First-principles data

- TaWMo$_{2}$N$_{4}$ [P-3m1]: HSE density of states within about 0.2 eV of the Fermi energy 0.274 states/eV per atom
- CoCuAg8 [Cmmm]: r²SCAN (remark: not the ground state) density of states within about 0.2 eV of the Fermi energy 0.268 states/eV per atom, DOS spin polarization near E$_{F}$ -3.45 %, maximum spin magnetic moment on a single atom 2.016 μ_B
- Ag$_{2}$Cu$_{3}$ [R-3m]: AM05+SOC density of states within about 0.2 eV of the Fermi energy 0.281 states/eV per atom
- vanadium(III) sulfide [R-3c]: HISS density of states within about 0.2 eV of the Fermi energy 0.185 states/eV per atom
- HfMnRu$_{2}$ [P4/mmm], on the lattice of NbMnRu2: r²SCAN density of states within about 0.2 eV of the Fermi energy 0.464 states/eV per atom, Fermi-surface average of v$_{F}$ 4.743 10⁵ m/s, DOS spin polarization near E$_{F}$ 54.23 %, maximum spin magnetic moment on a single atom 3.668 μ_B
- Y$_{4}$SbP$_{2}$Se [P2/m]: r2SCAN+D3(BJ) density of states within about 0.2 eV of the Fermi energy 0.239 states/eV per atom
- La2Ag3Zn [Cm]: AM05 density of states within about 0.2 eV of the Fermi energy 0.813 states/eV per atom
- CaCu$_{4}$Zn$_{2}$ [I4/mmm], on the lattice of CaAg4Zn2: r2SCAN+SOC density of states within about 0.2 eV of the Fermi energy 0.330 states/eV per atom
- Sn$_{2}$TaSe$_{4}$Te$_{2}$ [C2/m], +0.5% biaxial strain in the (001) plane: LDA density of states within about 0.2 eV of the Fermi energy 0.434 states/eV per atom, E(ε) − E(0) 0.260 meV atom⁻¹, average of the two in-plane principal stresses (tension taken as positive) 0.309 GPa
- SnVAsO$_{6}$ [P312]: r2SCAN+SOC (remark: not the ground state) density of states within about 0.2 eV of the Fermi energy 0.202 states/eV per atom, maximum spin magnetic moment on a single atom 1.743 μ_B, maximum absolute m$_{orb}$ over all atomic sites 0.022 μ_B
- ZrV$_{3}$ [Fm-3m]: r2SCAN+SOC density of states within about 0.2 eV of the Fermi energy 1.612 states/eV per atom, Fermi-surface average of v$_{F}$ 3.445 10⁵ m/s
- purple gold (AuAl$_{2}$), -1.5% biaxial strain in the (111) plane: r²SCAN density of states within about 0.2 eV of the Fermi energy 0.289 states/eV per atom, Fermi-surface average of v$_{F}$ 11.04 10⁵ m/s, E(ε) − E(0) 4.789 meV atom⁻¹, average of the two in-plane principal stresses (tension taken as positive) -2.889 GPa
- Zr3Pt [Pm-3n]: WC (remark: doubtful: the average over energy may be far from the value at the Fermi level itself, and can even change the other way) density of states within about 0.2 eV of the Fermi energy 1.163 states/eV per atom
- YLaAl$_{2}$Si$_{2}$ [P-3m1]: GGA-PBEsol density of states within about 0.2 eV of the Fermi energy 0.252 states/eV per atom, Hill-averaged shear modulus G$_{H}$ 60.43 GPa, VRH-averaged elastic modulus E 146.7 GPa, elastic modulus C$_{11}$ 187.7 GPa, elastic modulus C$_{12}$ 65.50 GPa, elastic modulus C$_{13}$ 49.73 GPa
- SrNiZnGe$_{2}$ [I4mm]: BLYP density of states within about 0.2 eV of the Fermi energy 0.467 states/eV per atom
- gamma-titanium aluminide, +3.6% shear strain between [001] and [110]: r²SCAN density of states within about 0.2 eV of the Fermi energy 0.809 states/eV per atom, Fermi-surface average of v$_{F}$ 4.039 10⁵ m/s, E(ε) − E(0) 8.139 meV atom⁻¹, σ$_{shear}$ 4.499 GPa
- MoRu$_{7}$ [Fmm2]: HSE density of states within about 0.2 eV of the Fermi energy 0.620 states/eV per atom
- BaCaAu2 [P4/mmm]: LAK density of states within about 0.2 eV of the Fermi energy 0.733 states/eV per atom
- Ra$_{2}$LaMoO$_{6}$ [Fm-3m], -1.5% biaxial strain in the (001) plane: r²SCAN density of states within about 0.2 eV of the Fermi energy 0.403 states/eV per atom, E(ε) − E(0) 6.891 meV atom⁻¹, average of the two in-plane principal stresses (tension taken as positive) -4.642 GPa
- CdZnGe [Cmcm]: HISS (remark: doubtful: the cell's symmetry or starting geometry may have kept it from a lower structure) density of states within about 0.2 eV of the Fermi energy 0.245 states/eV per atom
- zirconium monoxide [Fm-3m], on the lattice of ZrC: LDA density of states within about 0.2 eV of the Fermi energy 0.554 states/eV per atom, Fermi-surface average of v$_{F}$ 6.886 10⁵ m/s
- Y3FeSb [Pm-3m]: HSEsol density of states within about 0.2 eV of the Fermi energy 0.827 states/eV per atom, Hill-averaged shear modulus G$_{H}$ 29.91 GPa, VRH-averaged elastic modulus E 76.84 GPa, Poisson's ratio ν$_{H}$ in the Hill approximation 0.284, longitudinal acoustic velocity (polycrystalline average) 4.120 km/s, shear sound speed (polycrystalline) 2.261 km/s
- Ba$_{2}$TaSnO$_{6}$ [P4/mmm]: r2SCAN-L density of states within about 0.2 eV of the Fermi energy 0.100 states/eV per atom
- PbSi$_{3}$Ge$_{4}$ [R3m]: rSCAN density of states within about 0.2 eV of the Fermi energy 0.117 states/eV per atom
- Heusler Co$_{2}$MnGa, +2% biaxial strain in the (111) plane: N12 density of states within about 0.2 eV of the Fermi energy 0.562 states/eV per atom, Fermi-surface average of v$_{F}$ 1.812 10⁵ m/s, DOS spin polarization near E$_{F}$ 72.45 %, maximum spin magnetic moment on a single atom 2.654 μ_B, E(ε) − E(0) 11.52 meV atom⁻¹, average of the two in-plane principal stresses (tension taken as positive) 8.167 GPa; vs lab value: unstrained Co2MnGa (L21, Fm-3m): ordered moment 3 μB (for Mn)
- CoSn [P2$_{1}$/m]: AM05 density of states within about 0.2 eV of the Fermi energy 1.030 states/eV per atom, Fermi-surface average of v$_{F}$ 2.437 10⁵ m/s
- TaZrWMo [F-43m]: GGA-PBEsol density of states within about 0.2 eV of the Fermi energy 1.133 states/eV per atom, Fermi-surface average of v$_{F}$ 5.516 10⁵ m/s, Hill-averaged shear modulus G$_{H}$ 54.83 GPa, VRH-averaged elastic modulus E 151.3 GPa, elastic modulus C$_{11}$ 304.0 GPa, elastic modulus C$_{12}$ 163.3 GPa
- Hf$_{3}$VN$_{4}$ [P-6m2]: r²SCAN density of states within about 0.2 eV of the Fermi energy 0.497 states/eV per atom
- MgCoGa [I4mm], on the lattice of MgRuGa: HSE density of states within about 0.2 eV of the Fermi energy 0.188 states/eV per atom, DOS spin polarization near E$_{F}$ -40.87 %, maximum spin magnetic moment on a single atom 1.763 μ_B
- L12 Fe$_{3}$Ge, -1.6% biaxial strain in the (001) plane: BLYP density of states within about 0.2 eV of the Fermi energy 0.827 states/eV per atom, Fermi-surface average of v$_{F}$ 2.426 10⁵ m/s, DOS spin polarization near E$_{F}$ -49.73 %, maximum spin magnetic moment on a single atom 2.220 μ_B, E(ε) − E(0) 3.277 meV atom⁻¹, average of the two in-plane principal stresses (tension taken as positive) -2.716 GPa; vs lab value: unstrained Fe3Ge (Pm-3m): ordered moment 2.2 μB (for Fe, magnetization and Mossbauer spectroscopy)
- Ti$_{4}$Co$_{3}$Cu [Pmmm]: LDA density of states within about 0.2 eV of the Fermi energy 1.204 states/eV per atom, maximum spin magnetic moment on a single atom 0.000 μ_B
- VHfTaC$_{3}$ [Imm2]: r²SCAN density of states within about 0.2 eV of the Fermi energy 0.379 states/eV per atom, unscreened plasma energy averaged over polarisation directions 5.093 eV, mean ρ$_{0}$ × λ over crystal directions 10.62 10⁻¹⁶ Ω m²